Computed values

B3N2P in P3m1, trigonal
functional: GGA-PBEsol
C33: 668.8 GPa
C44: 179.9 GPa
Poisson's ratio ν_H in the Hill approximation: 0.201
H_V (empirical estimate): 28.60 GPa
longitudinal acoustic velocity (polycrystalline average): 12.36 km/s
shear sound speed (polycrystalline): 7.564 km/s

GdPt3(111) surface in Pm-3m, cubic, 4.7 Å thin film
functional: MACE-MPA-0 (machine-learned potential)
surface energy per unit area: 1.36 J m⁻²

NiBrI in R3m, Se substituting for I, 1 in 8
functional: PBE+D3(BJ)
remark: doubtful: the moment doesn't fit the electron count, so bands are partly filled on this k-mesh
total magnetization of the cell: 0.774 Bohr magnetons
largest single-site spin moment (m_max): 1.234 Bohr magnetons

HfSSe in P2/m, sheet, 1 layer
functional: PET-OMAD-S+D3(BJ) (machine-learned potential)
formation energy: -1.35 eV/atom

InGa3Te2S2 in P3m1, trigonal, neutral sulfur-on-tellurium antisite (STe) (site 1 of 2), supercell size: 32 atoms
functional: r2SCAN+D3(BJ)
average outward displacement of the defect's nearest neighbors: -0.107 Å
greatest distance moved by any host atom: 0.109 Å

GaTe, neutral tellurium-on-gallium antisite (TeGa) (site 3 of 3) in a sheet, supercell size: 36 atoms
functional: HSE03
remark: doubtful
electron affinity (EA): 4.28 eV

SnGe in F-43m
functional: SCAN
average DOS within approximately ±0.4 eV of the Fermi level: 0.053 states/eV per atom

Sr2HfTiO6 in I4/m, tetragonal
functional: LDA
remark: doubtful
electron effective mass: 0.78 m0

Cd3S2Se in C2/m
functional: optB88-vdW
volume: 22.1 Å^3/atom

ε-Ag3Sn in Pmmn, (001) surface, 5.3 Å film
functional: GGA-PBE
mean nearest-neighbour distance: 2.914 Å
height difference between the highest and lowest nuclei in the film: 3.334 Å
shortest nearest-neighbor distance: 2.901 Å

YScInN3 in Imm2, orthorhombic, neutral scandium vacancy (VSc), supercell size: 30 atoms
functional: r²SCAN
computed maximum gap around the Fermi energy: 1.812 eV
computed HOMO-LUMO gap: 0.000 eV

AgCrSeTe in R3m, rhombohedral
functional: LDA
bulk modulus B: 67 GPa

WMoSe4 in P-6m2, hexagonal, neutral molybdenum-on-tungsten antisite (MoW), (0001) biaxial strain ε = +3%, 24-atom cell, relative to the pure elements
functional: PBE+D3(BJ)
formation energy E_f: -0.39 eV

HfZrO4 in I41/a, tetragonal
functional: HSE06@PBE
computed minimum direct band gap: 6.279 eV

AlP, (110) film, about 8 Å thick, with As for the outermost P
functional: r2SCAN+D4
IP: 5.76 eV

BaSrBi5Sb in P4/mmm, tetragonal
functional: GGA-PBE
volume: 33.3 Å^3/atom

In in Fm-3m, cubic
functional: GGA-PBE
a-axis length: 4.790 Å

Li3Cd(110) surface in Fm-3m, cubic, 9.3 Å thin film
functional: GGA-PBE
remark: doubtful: it includes the strain energy of another functional's geometry
surface energy per unit area: 0.60 J m⁻²

rhombohedral Sb2Se3, nanosheet, 1 monolayer
functional: HSE
IP: 5.74 eV
experiment: Sb2Se3 (orthorhombic, Pbnm setting, Pnma): ionisation energy = 5.13 eV ((100) face, XPS valence band edge and secondary electron cut-off)

GeSi7 in R3, As substituting for Ge, 1 in 4
functional: GGA-PBEsol
substitution energy: 0.11 eV

In2SeS in R3m, rhombohedral, nanosheet, 4 layers thick
functional: PBE+D3(BJ)
remark: doubtful
electron affinity (EA): 5.17 eV

monoclinic ZrO2 in P21/c, neutral O vacancy (3-fold site), 24-atom cell, Zr-rich
functional: PET-OMat-S+D3(BJ) (machine-learned potential)
formation energy E_f: 1.06 eV

SiSe2, sheet
functional: r²SCAN
IP: 6.21 eV

Bi2NbVO8 in I-4m2, (100) surface, 7.4 Å film
functional: r²SCAN
electron affinity (EA): 4.07 eV